Formula  Symmetry  System  Method  Result  expt.
GdNiO3  Pnma  -  r²SCAN  E_form -2.5 eV/atom  -
rhombohedral Ca₅MgSr₄Te₁₀  R-3m  -  r²SCAN  compression modulus 39 GPa  -
triclinic SiTa₂Te₄  P-1  temperature: 300  r2SCAN+rVV10  maximum directional lattice thermal conductivity at room temperature from the Boltzmann transport equation with r2SCAN 19.90 W/(m·K); isotopically pure average lattice thermal conductivity at room temperature (r2SCAN, BTE) 13.69 W/(m·K); four-phonon scattering rate of heat-carrying phonons normalized to their total rate at room temperature (Boltzmann equation, r2SCAN functional) 2.6 %; Λ_50 at room temperature (phonon BTE, r2SCAN) 108.9 nm; phononic thermal conductivity κ_ph parallel to the crystallographic a axis at room temperature from the BTE at the r2SCAN level 2.97 W/(m·K); BTE-calculated b-direction phonon thermal conductivity κ_ph at room temperature in r2SCAN 18.61 W/(m·K)  -
triclinic As₄H₁₀NiO₁₆  P-1  -  r2SCAN+U+rVV10  G 16 GPa; Young's modulus of elasticity 41 GPa  -
Pd2HfS6  R-3m  -  HSE06  calculated band gap E_g 0.6 eV  -
trigonal N₄W₂Zr  P-31m  (10-11) slab  r²SCAN  E_surf 2.4 J/m2  -
Y6Bi2O6Te  I4/mmm  -  r²SCAN  net magnetic moment μ 0.0 μ_B/atom  -
rhombohedral Fe₂MgO₆Pd  R3  -  r2SCAN+U  E_form -1.6 eV/atom  -
Cu6Cr3RhMo4O24  C2/c  -  r²SCAN  mass density 5.94 g/cm3; energy relative to competing phases 23 meV per atom; cohesive energy 5.07 eV/atom  -
bixbyite In2O3  Ia-3  -  r²SCAN  E_form -1.9 eV/atom  formation enthalpy = -930.9 kJ/mol (298 K)
cubic nickel(II) hydride (NiH₂)  Fm-3m  -  r²SCAN  V/N 5 Å³ per atom  -
Bi7Mg5SiB15O40  P1  -  MPB, on r2SCAN with the gap of HSE06  shortest wavelength with anomalous dispersion in a waveguide 605 nm  -
rhombohedral Al₄O₁₁V₂  R32  -  r2SCAN+D4  mass density 3.52 g/cm3  -
CaY2S3  C2/m  (131) surface  r²SCAN  workfunction 2.0 eV  -
orthorhombic Hf₂MgN₄Y  Imma  -  r²SCAN  polarised reflectance contrast ΔR at 633 nm 2 points; mean interband contribution to Im ε between 800 and 2500 nm 1.4; mean absorption cross section per unit volume of a small sphere in water at wavelengths from 700 to 1350 nm 35.2 μm² per μm³; mean absorption cross section per unit volume of a small sphere in water at wavelengths from 400 to 700 nm 4.5 μm² per μm³  -
monoclinic As₃GeSi₂  C2/m  -  r2SCAN+rVV10  net magnetic moment μ 0.0 μ_B/atom  -
6H-GaP  P63mc  -  r2SCANh  high-frequency relative permittivity 8.87; min. optical phonon freq. (Γ point) 53 cm-1; maximum phonon frequency ω_max at Γ (with NAC) 403 cm-1  GaP (zincblende, F-43m): electronic permittivity = 9.11 (300 K, derived from refractive index data)
rhombohedral H₂N₄OZr₆  R-3m  -  r²SCAN  G 113 GPa; Young's modulus of elasticity 290 GPa  -
cubic Fe₂O₁₂Si₃Sr₃  Ia-3d  -  r2SCAN+U  calculated band gap E_g 2.7 eV  -
PbNb2O6  Pbcn  -  r²SCAN  V/N 14 Å³ per atom  PbNb2O6 (R3m): volume = 13.62 Å³/atom (diffraction)
orthorhombic perovskite cadmium metastannate  -  temperature: 300, bands: hse06, carriers: electrons, doping: 19  strained cells' levels (r2SCAN, without spin-orbit coupling)  electron deformation potential 7.3 eV  -
rhombohedral P₂S₃Se₃Sn  R3  -  r2SCAN+rVV10  G 16 GPa; Young's modulus of elasticity 39 GPa  -
ZrZn3  Pm-3m  spin-orbit: if heavy  r²SCAN  ω_log (r2SCAN, with any SOC correction) 12.1 meV; clean-limit London penetration depth (r2SCAN, with any spin-orbit correction) 51 nm; r2SCAN superconducting coherence length in the clean limit, including any spin-orbit correction 195 nm; superconducting gap variation across the Fermi surface (r2SCAN, SOC-corrected where applicable) 37 %; λ⟨ω²⟩ (r2SCAN, with any SOC correction) 132 meV²  -
monoclinic C₃Mo₂Nb₂  C2/m  -  r²SCAN  compression modulus 228 GPa  -